Computed values

| compound | symmetry | system | theory | remark | volume [Å³ per atom] | measured |
|---|---|---|---|---|---|---|
| MgGa2Se4 (magnesium gallium selenide) | P-42m | - | AM05 | - | 25 | - |
| L1₂-ordered Pt3Ag | - | - | optB86b-vdW | - | 16 | volume 14.83 Å³/atom (diffraction) |
| TiRh2Ge2 | I4/mmm | +1% biaxial strain parallel to (001) | HSE06 | - | 16 | - |
| post-perovskite magnesium metagermanate | - | +1% biaxial strain parallel to (010) | rMS-RPBEl | - | 10 | unstrained MgGeO3 (C2/c): volume 10.88 Å³/atom (293 K, diffraction) |
| CdBr3 | C2 | - | PBEsol | - | 36 | - |
| ZnSe | P42/mnm | - | PET-OMat-S (machine-learned potential) | - | 25 | ZnSe (F-43m): volume 22.55 Å³/atom (diffraction) |
| PbGeP2 | I-42d | - | r2SCAN-L | - | 24 | - |
| RhLiCu4 | F-43m | - | PET-MAD-S 1.6 (machine-learned potential) | - | 13 | - |
| ordered GeSe0.75S0.25 | Cm | - | r2SCAN | - | 29 | - |
| Ir (iridium) | - | - | PBEsol | - | 14 | volume 14.15 Å³/atom (diffraction) |
| NiAlGe | F-43m | - | PET-OMat-S (machine-learned potential) | - | 15 | - |
| KNaTl2I4 | P2/m | uniaxially strained by +1.5% along [100] | LDA | - | 38 | - |
| scheelite-type barium molybdate(VI) | - | - | MS-PBEl | - | 17 | volume 16.67 Å³/atom (298 K, diffraction) |
| PdNiSn4 | P4/mmm | - | r2SCAN | - | 21 | - |
| ordered Sr0.5Ca0.5O | I41/amd | uniaxially strained by +3% along [110] | MACE-MPA-0 (machine-learned potential) | - | 16 | - |
| ScTiAg2 | Pmma | - | HSE06 | doubtful | 19 | - |
| MnCo2Ga3 | P4/mmm | - | HSEsol | doubtful: the cell isn't fully relaxed | 12 | - |
| VS2 | R3m | - | r2SCAN+D3(BJ)-ATM | - | 18 | - |
| RbCl2F | P4/mmm | - | BEEF-vdW | - | 29 | - |
| HfTaB4 | P6/mmm | - | r2SCAN | - | 9 | - |
| In3BAs4 | Pmm2 | - | HISS | - | 24 | - |
| Ba2Sb | Fm-3m | - | HSE06 | - | 47 | - |
| WIr5Al4 | P4/mmm | - | HSE06 | - | 14 | - |
| Cd3SeC3 | P-6m2 | - | HISS | - | 16 | - |